Computed values

When Sr2ZrSnO6 (space group Fm-3m, cubic) is calculated with WC, the calculated electronic band gap is 4.1 eV.
When YScN2 (space group R-3m) is calculated with GGA-PBE, the calculated electronic band gap is 0.0 eV.
We ran GGA-PBEsol on MgZrInC (space group P-6m2, hexagonal) and found that its calculated electronic band gap is 0.0 eV.
We ran rev-vdW-DF2 on Zr4S3SeTe4 (space group P3m1) and found that its calculated electronic band gap is 0.0 eV.
When SrMgSe2 (space group R-3m, rhombohedral) (under biaxial strain of +1.5% in the (0001) plane, other dimensions fixed) is calculated with GGA-PBE, the calculated electronic band gap is 2.0 eV.
We ran HSE06@PBE on GaAl2As3 (space group Imm2) and found that its calculated electronic band gap is 2.1 eV.
When HgSiN2 (space group P3m1, trigonal) (at 7.5 GPa) is calculated with r²SCAN, the calculated electronic band gap is 0.0 eV.
We ran HSE06@PBE on MgZn2O3 (space group Cmc2_1, orthorhombic) ((001) in-plane biaxial strain of +3%) and found that its calculated electronic band gap is 3.0 eV. As measured, MgZn2O3 (alloy, P63mc) has a band gap of 3.99 eV (film, optical transmission).
We ran GGA-PBEsol on normal spinel Mg2TiO4 (at 7.5 GPa) and found that its calculated electronic band gap is 4.6 eV.
When ordered Sc0.6In0.4N (space group I4/mmm, tetragonal) (under biaxial strain of -3% in the (001) plane, other dimensions fixed) is calculated with PBE0, the calculated electronic band gap is 1.9 eV.
We ran PBE+D3(BJ) on Cd5HgZn2Se8 (space group P3m1) (+2% uniaxial strain along [0001]) and found that its calculated electronic band gap is 0.2 eV.
We ran HSEsol on In3AlN4 (space group P3m1) and found that its calculated electronic band gap is 1.1 eV.
We ran BLYP on YGaS3 (space group R3c, rhombohedral) (at 0.5 GPa) and found that its calculated electronic band gap is 2.0 eV.
We ran DFT-LDA on Sn4PtSe10 (space group P-3m1, trigonal) and found that its calculated electronic band gap is 0.0 eV.
We ran GW (G₀W₀@PBE) on YNbO4 (space group P-4m2) and found that its calculated electronic band gap is 2.8 eV. In experiments on YNbO4 (monoclinic fergusonite, C2/c), the band gap is 4.55 eV (powder, UV-vis diffuse reflectance).
We ran PBE+D3(BJ) on InGaAlP3 (space group P3m1, trigonal) and found that its calculated electronic band gap is 1.1 eV.
We ran mBJ on wurtzite InN (space group P63mc) and found that its calculated electronic band gap is 0.7 eV. In the lab, it shows a band gap of 0.7 eV (photoluminescence).
We ran GGA-PBE on YMn6Sn6 (space group P6/mmm) and found that its calculated electronic band gap is 0.0 eV.
We ran GGA-PBEsol on Au3In2 (space group P-3m1, trigonal) ((0001) in-plane biaxial strain of -1%) and found that its calculated electronic band gap is 0.0 eV.
We ran GW (G₀W₀@PBE) on HfPtS4 (space group P2/m) (+2% uniaxial strain along [100]) (remark: doubtful: the step to a band edge, which was taken from another method's bands, may not hold here) and found that its calculated electronic band gap is 1.5 eV.
We ran HSE06@PBE on CaZnSeTe (space group R3m, rhombohedral) and found that its calculated electronic band gap is 1.4 eV.
We ran GGA-PBEsol on RhAuCu2Zn4 (space group Pmmm, orthorhombic) and found that its calculated electronic band gap is 0.0 eV.
When Cd4SnS3Te2 (space group I4mm) (at 1.5 GPa) is calculated with GGA-PBE, the calculated electronic band gap is 0.0 eV.
When SiSeI2 (space group C2/m, monoclinic) is calculated with rSCAN, the calculated electronic band gap is 0.0 eV.
We ran GGA-PBEsol on cubic LaAlO3 (space group Pm-3m) (-2% biaxial strain in the (111) plane) and found that its calculated electronic band gap is 3.4 eV. In experiments on unstrained LaAlO3 (R-3c), the band gap is 5.6 eV (single crystal, optical measurement).
When Ruddlesden-Popper Ba2SnO4 (space group I4/mmm, tetragonal) ((110) in-plane biaxial strain of +1.5%) is calculated with PBE0@PBE, the calculated electronic band gap is 5.0 eV.
We ran DFT-LDA on AgInPBr (space group I2_12_12_1, orthorhombic) (at 4 GPa) and found that its calculated electronic band gap is 0.6 eV.
When Zr3Fe4Sb2 (space group P-62m, hexagonal) (under uniaxial strain of +4.5% in the [11-20] direction) is calculated with GGA-PBE, the calculated electronic band gap is 0.0 eV.
When RbNaPb2Cl6 (space group P4/mmm, tetragonal) (at 3 GPa) is calculated with HSE06+D3(BJ), the calculated electronic band gap is 2.0 eV.
We ran GGA-PBEsol on In2AlN3 (space group P3m1, trigonal) and found that its calculated electronic band gap is 0.2 eV.
We ran RPBE on ScSn2BiO6 (space group P4/mmm, tetragonal) (lattice parameters set to ScPb2BiO6 values) and found that its calculated electronic band gap is 0.0 eV.
When wurtzite MgTe (under biaxial strain of +3% in the (10-10) plane, other dimensions fixed) is calculated with HSE06@PBE, the calculated electronic band gap is 2.8 eV. As measured, unstrained MgTe (β, wurtzite, P63mc) has a band gap of 3.49 eV (direct).